MnSnNP (P3m1), +1% uniaxial strain along [1-100] by PBE → calculated bandgap energy 0.0 eV
KNa₄AuSb₂ (R3̄m) by HSE03 → calculated bandgap energy 0.7 eV
Sc₂AlN₃ (P3̄m1) by PBE → density 4.183 g/cm3, average nearest-neighbour interatomic distance 2.174 Å, cell parameter a 3.105 Å, c lattice constant 7.554 Å, average Al-site bond length (6 nearest neighbors) 2.121 Å
Ru4GeSi (P-6m2), at 6 GPa by PET-OMAD-S (machine-learned potential) → cell volume per atom 13 A^3/atom
face-centered cubic Mo by PBE → cell volume per atom 16 A^3/atom [experimental value: Mo (Im-3m): volume = 15.59 Å³/atom (diffraction)]
pyrite-type OsSe₂ by PBEsol → cell parameter a 5.943 Å, density 11.02 g/cm3, average nearest-neighbour interatomic distance 2.469 Å [experimental value: a = 5.94 Å (C2 (pyrite type), diffraction)]
Al2TaNbO8 (Cm) by HSE06@PBE → calculated bandgap energy 5.0 eV
Li₃AlN₂ (I4₁/amd) by PBEsol → lowest zone-centre optic mode frequency (negative when imaginary) -251.6 1/cm
graphite (C) (P6₃/mmc) by rev-vdW-DF2 → Voigt–Reuss–Hill shear modulus 117.5 GPa, E_VRH 282.9 GPa, E − E(R3̄m, form 1) -5.71 meV per atom, Poisson's ratio from the Hill-averaged bulk and shear moduli 0.204 [experimental value: shear modulus = 9.7 GPa (graphite, polycrystal, 298 K, isotropic graphite, extrapolated to zero porosity), Young's modulus = 998 GPa (graphite, single crystal, whisker, along whisker axis), Poisson's ratio = 0.31 (graphite, polycrystal, 298 K, isotropic graphite, extrapolated to zero porosity)]
In₂SeS (R3m) by PBE+D3(BJ) → cell volume per atom 27 A^3/atom
InN (P6₃/mmc) by PET-OMAD-S (machine-learned potential) → Voigt–Reuss–Hill shear modulus 42.82 GPa, E_VRH 118.0 GPa, E − EWZ 333.0 meV per atom, Poisson's ratio from the Hill-averaged bulk and shear moduli 0.379
Ti₆VSiC₄ (P6̄m2) by WC (remark: doubtful: the run may have ended in a false, metastable or unconverged electronic or spin state) → net magnetization 0.0 μ_B/atom